crystal; symmetry; case; functional; remark; result; expt.
zinc-blende InP; -; -; PBE+D3(BJ); -; "G_H 31.42 GPa; E_Hill 81.22 GPa; elastic constant C11 91.82 GPa; elastic constant C12 51.93 GPa; elastic constant C44 42.61 GPa"; shear modulus 34.3 GPa (isotropic average of measured elastic constants), Young's modulus 86 GPa, C11 102.2 GPa (single crystal, 298 K), C12 57.6 GPa (single crystal, 298 K), C44 46 GPa (cubic ZnS structure)
rhombohedral GeScSbTe4; No. 160; -; rev-vdW-DF2; -; "cell parameter a 4.186 Å; c 41.46 Å; mass density 5.935 g/cm3; average nearest-neighbour interatomic distance 2.913 Å; shortest bond length from Te to its first coordination sphere 2.836 Å; largest Te–ligand distance in the first coordination shell 3.293 Å"; -
Sc3In2Al3N8; C2/m; -; PBEsol; doubtful: the differences between the cells may be largely numerical noise or rounding; harmonic average of the effective mass of holes over crystal directions 0.501 m0; -
trigonal Ge2As2Te5; No. 164; uniaxial strain ∥ [11-20]: +1.5%; GLLB-SC; doubtful: the k-points may have missed a band edge, or a crossing of bands; computed minimum direct band gap 0.580 eV; -